Calculated properties

| compound | symmetry | system | theory | remark | vacuum work function [eV] | lab value |
|---|---|---|---|---|---|---|
| Ta2NiSe5 | Cmcm | sheet, 2 layers | PBE+D3(BJ) | - | 4.9 | - |
| AgLi₃(110) | Fm3̄m | 9.1 Å film | GGA-PBEsol | - | 3.3 | - |
| hcp Zn | P63/mmc | (10-10) surface, 6.8 Å film | LDA | - | 4.4 | Zn (P63/mmc): work function = 4.31 eV (293 K, photoelectric threshold) |
| Ta2CS | R-3m | (11-20) surface, 8.1 Å film | r²SCAN | - | 4.1 | - |
| Ni₃Pd(100) | Pmmn | 6.2 Å film | GGA-PBEsol | - | 5.2 | - |
| CdTi(100) | P4/nmm | 5.7 Å film | GGA-PBEsol | - | 3.7 | - |
| ClZr | R3̄m | two-dimensional crystal, 2 layers | r²SCAN | - | 3.8 | - |
| AuIrNi₂(110) | Pmmm | 8.7 Å film | GGA-PBE | - | 5.2 | - |
| ε-NTi₂(100) | - | 7.4 Å film | GGA-PBE | - | 3.3 | - |
| NbSSe | P3̄m1 | two-dimensional crystal, 1 layer | optB88-vdW | doubtful | 6.1 | - |
| Nb | - | (001)-cut slab, about 10 Å thick, with Ti for the outermost Nb | GGA-PBE | - | 3.3 | - |
| FeRu(001) | Fd3̄m | 3.7 Å film | r2SCAN+rVV10 | not the ground state | 4.7 | - |
| Fe₃Sn | - | (0001)-cut slab, about 8 Å thick, with Si for the outermost Sn | GGA-PBEsol | - | 4.7 | - |
| cubic CTa(110) | - | 11.0 Å film | LDA | - | 4.1 | CTa (Fm-3m): work function = 3.8 eV |
| ordered CaSn₀.₅Ge₀.₅ | - | (010)-cut slab, about 9 Å thick (on the ordered crystal's own axes) | r²SCAN | - | 3.5 | - |
| Ta2O5 | - | (010) film, about 13 Å thick, with S for the outermost O | GGA-PBEsol | - | 4.2 | - |
| ordered TaGa₀.₅Al₀.₅(110) | Pmmm | 11.6 Å film | GGA-PBEsol | - | 4.7 | - |
| NbO₄Ti(100) | I4̄m2 | 5.9 Å film | LDA | - | 3.9 | - |
| fcc Hf(110) | - | 9.4 Å film | optB86b-vdW | - | 3.5 | Hf (hcp, P63/mmc): work function = 3.9 eV (photoemission) |
| AuPdSn₈(010) | C222 | 5.9 Å film | WC | - | 4.2 | - |
| Al₃CoCuNi(010) | Amm2 | 4.1 Å film | GGA-PBEsol | - | 4.8 | - |
| NbPt2 | Immm | (010) surface, 9.9 Å film | GGA-PBE | - | 4.7 | - |
| N₃Nb₂Ta(101̄0) | P6̄2m | 8.9 Å film | GGA-PBE | - | 4.0 | - |
| FeMnNi(112̄0) | P3m1 | 6.1 Å film | vdW-DF-C09 | doubtful | 4.3 | - |
| Ba2Ni5Ge4 | C2/m | (100) surface, 5.4 Å film | GGA-PBEsol | - | 3.1 | - |
| GePb(110) | F4̄3m | 9.1 Å film | GGA-PBE | - | 4.3 | - |
| NaAgCo2O4 | C2/m | (010) surface, 7.2 Å film | GGA-PBEsol | - | 3.8 | - |
| Pd2GeSi | P21/m | (010) surface, 5.2 Å film | GGA-PBEsol | - | 4.6 | - |
| 1T-NiTe₂(101̄0) | - | 6.7 Å film | r2SCAN+rVV10 | - | 5.2 | NiTe2 (P-3m1): work function = 4.5 eV (single crystal, (0001) face, 300 K, low-energy cutoff in two-photon photoemission) |
| ordered MoS₀.₂₅Se₀.₂₅Te₁.₅ | - | neutral Te on the Mo site (next to 2 Mo, 1 Se and 5 Te) in a sheet, 24-atom cell | GGA-PBEsol | doubtful | 4.7 | - |
| NZr | - | (101̄0)-cut slab, about 11 Å thick, with As for the outermost N | GGA-PBEsol | - | 4.9 | - |
| CoPd(100) | Pmmn | 5.3 Å film | GGA-PBEsol | - | 4.7 | - |